Calculated properties

orthorhombic ZnSn2O3 (space group Cmm2) / r²SCAN / lattice constant a 5.407 Å / lattice constant b 16.23 Å / lattice constant c 4.829 Å / density 5.499 g/cm³ / mean distance to the nearest neighbour 2.071 Å
NbWS3Se (space group P3m1) / rev-vdW-DF2 / lattice constant a 3.280 Å / lattice constant c 12.37 Å / density 6.513 g/cm³ / mean distance to the nearest neighbour 2.467 Å
monoclinic SnNiLa2O6 (space group P2_1/c), spins alternating (001) planes / GGA-PBE / lattice constant a 5.654 Å / lattice constant b 5.821 Å / lattice constant c 9.804 Å / density 6.901 g/cm³ / mean distance to the nearest neighbour 2.157 Å
Ni6GeSi (space group P4/mmm) / GGA-PBEsol / lattice constant a 3.494 Å / lattice constant c 6.989 Å / density 8.815 g/cm³ / mean distance to the nearest neighbour 2.447 Å / shortest distance from Si to its first shell of neighbours 2.440 Å / longest distance from Si to its first shell of neighbours 2.471 Å
LaSm3Cr4O12 (space group Pm) / PBE+U / lattice constant a 5.446 Å / lattice constant b 7.782 Å / lattice constant c 5.620 Å / β of the conventional cell 90.00 °
rhombohedral ordered Bi2S1.5Te1.5 (space group R3m), +0.5% biaxial strain in the (0001) plane / PBE+D3(BJ) / lattice constant a 4.207 Å / lattice constant c 57.35 Å / density 7.448 g/cm³ / mean distance to the nearest neighbour 2.957 Å / shortest distance from S to its first shell of neighbours 2.779 Å / longest distance from S to its first shell of neighbours 3.009 Å
tetragonal Al6CoRhRu4 (space group P4mm) / GGA-PBEsol / lattice constant a 4.185 Å / lattice constant c 8.873 Å / density 7.780 g/cm³ / mean distance to the nearest neighbour 2.554 Å / shortest distance from Rh to its first shell of neighbours 2.573 Å / longest distance from Rh to its first shell of neighbours 2.578 Å
Au2Cu (space group P-3m1), -0.75% biaxial strain in the (0001) plane / GGA-PBE / lattice constant a 2.872 Å / lattice constant c 6.753 Å / density 15.75 g/cm³ / mean distance to the nearest neighbour 2.691 Å / shortest distance from Au to its first shell of neighbours 2.691 Å / longest distance from Au to its first shell of neighbours 3.012 Å
Al3GaN4 (space group Pm-3m), at 8 GPa / GGA-PBEsol / lattice constant a 4.058 Å / density 5.137 g/cm³ / mean distance to the nearest neighbour 2.029 Å / shortest distance from Al to its first shell of neighbours 2.029 Å / longest distance from Al to its first shell of neighbours 2.029 Å / change in volume -2.904 %
trigonal Al2Nb3Ti3C4 (space group P3m1) / r²SCAN / lattice constant a 3.108 Å / lattice constant c 18.77 Å / density 5.546 g/cm³ / mean distance to the nearest neighbour 2.261 Å
TaNb3Co8 (space group P3m1), spins ferromagnetic / GGA-PBEsol / lattice constant a 4.701 Å / lattice constant c 7.645 Å / density 10.57 g/cm³ / mean distance to the nearest neighbour 2.471 Å
hexagonal ordered W0.5Mo0.5O2 (space group P-6m2), -1% uniaxial strain along [1-100] / PBE+D3(BJ) / lattice constant a 2.798 Å / lattice constant c 10.01 Å / density 8.354 g/cm³ / mean distance to the nearest neighbour 2.029 Å / shortest distance from O to its first shell of neighbours 2.024 Å / longest distance from O to its first shell of neighbours 2.044 Å
orthorhombic Hf3Si3N8 (space group Imm2) / r²SCAN / lattice constant a 5.705 Å / lattice constant b 6.168 Å / lattice constant c 8.842 Å / density 7.811 g/cm³ / mean distance to the nearest neighbour 1.866 Å
ZnCdTe2 (space group R3m), +0.75% biaxial strain in the (0001) plane / GGA-PBE / lattice constant a 4.553 Å / lattice constant c 44.33 Å / density 5.420 g/cm³ / mean distance to the nearest neighbour 2.744 Å / shortest distance from Zn to its first shell of neighbours 2.674 Å / longest distance from Zn to its first shell of neighbours 2.750 Å
tetragonal PZT 50/50 (Pb2ZrTiO6) (space group P4/mmm), at 7.5 GPa / GGA-PBEsol / lattice constant a 3.995 Å / lattice constant c 7.919 Å / density 8.532 g/cm³ / mean distance to the nearest neighbour 2.115 Å / shortest distance from Ti to its first shell of neighbours 1.890 Å / longest distance from Ti to its first shell of neighbours 1.998 Å
hexagonal GaBNP (space group P-6m2) / rev-vdW-DF2 / lattice constant a 3.504 Å / lattice constant c 6.609 Å / density 2.967 g/cm³ / mean distance to the nearest neighbour 2.023 Å
WMoSSe3 (space group Cm), -0.8% biaxial strain in the (100) plane / PBE+D3(BJ) / lattice constant a 25.98 Å / lattice constant b 3.220 Å / lattice constant c 5.572 Å / density 8.003 g/cm³ / mean distance to the nearest neighbour 2.481 Å / shortest distance from Mo to its first shell of neighbours 2.405 Å
fergusonite lanthanum niobate (space group C2/c) / GGA-PBEsol / lattice constant a 7.238 Å / lattice constant b 11.41 Å / lattice constant c 5.151 Å / density 6.043 g/cm³ / mean distance to the nearest neighbour 1.974 Å / β of the conventional cell 130.1 ° [observed: a = 7.358, b = 11.538, c = 5.213 Å (single crystal, single-crystal X-ray diffraction, on the paper's own axes), density 5.906 g/cm³ (monoclinic, powder, X-ray density, XRD unit cell)]
SiGe5N8 (space group Pm) / GGA-PBEsol / lattice constant a 8.008 Å / lattice constant b 3.067 Å / lattice constant c 8.023 Å / density 4.891 g/cm³ / mean distance to the nearest neighbour 1.815 Å / β of the conventional cell 119.9 °
TaSbO5 (space group Cmcm) / GGA-PBE / lattice constant a 3.896 Å / lattice constant b 13.14 Å / lattice constant c 7.710 Å / density 6.438 g/cm³ / mean distance to the nearest neighbour 1.938 Å
bismuth oxyiodide (BiOI), freestanding sheet / LDA / lattice constant a 3.942 Å / mean distance to the nearest neighbour 2.653 Å / height between the outermost atoms 6.054 Å / shortest distance from I to its first shell of neighbours 3.320 Å / longest distance from I to its first shell of neighbours 4.250 Å
trigonal ordered Mg0.5Cd0.5S (space group P3m1), -3% uniaxial strain along [11-20] / GGA-PBEsol / lattice constant a 4.088 Å / lattice constant c 6.628 Å / density 3.557 g/cm³ / mean distance to the nearest neighbour 2.462 Å / shortest distance from Cd to its first shell of neighbours 2.507 Å / longest distance from Cd to its first shell of neighbours 2.521 Å
monoclinic Si2GeN4 (space group P2_1/m) / GGA-PBE / lattice constant a 7.793 Å / lattice constant b 2.985 Å / lattice constant c 7.824 Å / density 3.881 g/cm³ / mean distance to the nearest neighbour 1.758 Å / β of the conventional cell 119.7 °
NdLaCo10 (space group Pmmm), -1% biaxial strain in the (100) plane / GGA-PBE / lattice constant a 4.009 Å / lattice constant b 4.912 Å / lattice constant c 8.593 Å / density 8.562 g/cm³ / mean distance to the nearest neighbour 2.508 Å / shortest distance from La to its first shell of neighbours 2.871 Å
tetragonal ordered ZnSe0.2Te0.8 (space group I-4) / GGA-PBEsol / lattice constant a 9.458 Å / lattice constant c 5.981 Å / density 5.688 g/cm³ / mean distance to the nearest neighbour 2.540 Å
cubic Ti4C3N (space group Pm-3m) / GGA-PBEsol / lattice constant a 4.275 Å / density 5.132 g/cm³ / mean distance to the nearest neighbour 2.138 Å
FeCoB2 (space group Pmc21), +1.6% uniaxial strain along [001] / GGA-PBE / lattice constant a 2.987 Å / lattice constant b 3.934 Å / lattice constant c 5.376 Å / density 7.170 g/cm³ / mean distance to the nearest neighbour 1.955 Å / shortest distance from Co to its first shell of neighbours 2.094 Å
cubic ordered Ge0.125Si0.875 (space group P-43m) / GGA-PBE / lattice constant a 5.500 Å / density 2.687 g/cm³ / mean distance to the nearest neighbour 2.377 Å
Pb3ZrTi2O9 (space group Cmmm), at 8 GPa / r²SCAN / lattice constant a 5.595 Å / lattice constant b 16.76 Å / lattice constant c 3.980 Å / density 8.476 g/cm³ / mean distance to the nearest neighbour 2.073 Å / shortest distance from O to its first shell of neighbours 1.889 Å
MgSiO3 (space group Cm), at 10 GPa / r²SCAN / lattice constant a 11.59 Å / lattice constant b 2.774 Å / lattice constant c 5.929 Å / density 3.646 g/cm³ / mean distance to the nearest neighbour 1.721 Å / shortest distance from Si to its first shell of neighbours 1.606 Å [observed: MgSiO3 (enstatite, Pbca) at ambient pressure: density 3.19 g/cm³ (initial density before shock)]
Co3NiSi4 (space group R3), +1.5% biaxial strain in the (0001) plane / GGA-PBE / lattice constant a 6.371 Å / lattice constant c 7.644 Å / density 6.448 g/cm³ / mean distance to the nearest neighbour 2.339 Å / shortest distance from Ni to its first shell of neighbours 2.341 Å / longest distance from Ni to its first shell of neighbours 2.749 Å
monoclinic GeSiN2O (space group Cm), -1.5% biaxial strain in the (001) plane / GGA-PBE / lattice constant a 5.586 Å / lattice constant b 9.030 Å / lattice constant c 5.052 Å / density 3.772 g/cm³ / mean distance to the nearest neighbour 1.714 Å / shortest distance from O to its first shell of neighbours 1.637 Å